B5N4Sb (space group I-4m2)
functional: GFN1-xTB (tight binding)
D(E) averaged from about 0.2 eV below to about 0.2 eV above EF: 0.120 states/eV per atom

RbNa2H2F (space group I4/mmm)
functional: hybrid DFT (HSE06)
formation energy per atom: -0.98 eV/atom

WCu3 (space group P63/mmc)
functional: hybrid DFT (HSE06)
formation energy per atom: 0.58 eV/atom

YScPdCu (space group Amm2)
functional: PET-OMat-S (machine-learned potential)
formation energy per atom: -0.56 eV/atom

Ca4BiTe2Br (space group I4/mmm)
functional: r2SCAN+D3(BJ)-ATM+SOC
cell volume per atom: 31.6 A^3/atom

Li3Tl (space group Fm-3m), 1.5 GPa
functional: DFT-PBEsol
calculated band gap Eg: 0.00 eV

NaAgC2 (space group P-6m2)
functional: DD-RSH-CAM
calculated band gap Eg: 5.10 eV

WZrTi2N4 (space group Pmm2)
functional: DFT (r2SCAN)
cell volume per atom: 10.2 A^3/atom

Mg3Sn2Se5 (space group R-3m)
functional: MACE-MPA-0 (machine-learned potential)
elastic modulus C44: 36.25 GPa
Poisson's ratio from the Hill-averaged bulk and shear moduli: 0.285
speed of sound (longitudinal, polycrystalline): 4.340 km/s
transverse sound velocity vt of the polycrystalline aggregate: 2.381 km/s
ΘD (elastic): 274.4 K

Zr2Ta2SiGe (space group Imma), +2% biaxial strain in the (001) plane
functional: DFT-PBEsol
cell volume per atom: 18.5 A^3/atom

Hf2NbSb (space group P4/mmm)
functional: SCAN+rVV10
cell volume per atom: 20.1 A^3/atom

rock-salt GaTe (space group Fm-3m)
functional: hybrid DFT (HSE06)
cell volume per atom: 25.1 A^3/atom
measured: GaTe (C2/m): volume = 29.94 Å³/atom (diffraction)

TiCu3 (space group Pm-3m)
functional: PET-OMat-S (machine-learned potential)
highest Γ-point phonon frequency of the simulation cell: 231.3 cm^-1

BaYAu2 (space group P4/mmm), fixed BaCaAu2 cell
functional: DFT (r2SCAN)
mean nearest-neighbour (NN) spacing: 3.135 Å
mean distance between the yttrium site and the 8 closest atoms: 3.082 Å

SrMgAgSn2 (space group I-4m2), +1.5% uniaxial strain along [001]
functional: r2SCAN+D3(BJ)+SOC
D(E) averaged from about 0.2 eV below to about 0.2 eV above EF: 0.208 states/eV per atom
energy difference ΔE with respect to the unstrained lattice: 1.573 meV per atom
longitudinal stress in uniaxial tension (+) or compression (−): 1.305 GPa

Zr2VN (space group Immm)
functional: hybrid DFT (HSE06)
D(E) averaged from about 0.2 eV below to about 0.2 eV above EF: 0.735 states/eV per atom
mean magnitude of the group velocity on the Fermi surface: 2.772 10⁵ m/s

K2CdPbO4 (space group P2/m)
functional: SevenNet-l3i5 (machine-learned potential)
B0: 66 GPa

Ni2AlSi2 (space group P-3m1)
functional: MACE-MPA-0 (machine-learned potential)
remark: without LO-TO splitting
highest optical phonon frequency at Γ: 386 cm^-1

TiWP2 (space group P-3m1)
functional: HISS
softest optical mode frequency at q = 0 (negative if unstable): 215.1 cm^-1

GeSi2 (space group P-3m1), at 1.5 GPa
functional: Tersoff (force field)
cell volume per atom: 20.5 A^3/atom

Sn2Si3C3 (space group Pm), +0.5% equibiaxial strain in (100)
functional: PET-MAD-S 1.6 (machine-learned potential)
softest optical mode frequency at q = 0 (negative if unstable): 68.06 cm^-1

WFe2Ni (space group P4/mmm)
functional: TASK
remark: doubtful
calculated band gap Eg: 0.00 eV

RbBiIn2Cl6 (space group R3)
functional: SevenNet-l3i5 (machine-learned potential)
modulus of rigidity (Hill average): 3.39 GPa
isotropic Young's modulus in the Voigt–Reuss–Hill (VRH) scheme: 9.39 GPa
elastic modulus C11: 19.98 GPa
elastic modulus C12: 15.03 GPa
elastic modulus C13: 10.81 GPa
elastic modulus C33: 14.75 GPa

Ca2MgNAs (space group P4/mmm)
functional: SevenNet-0 (machine-learned potential)
formation energy per atom: -1.01 eV/atom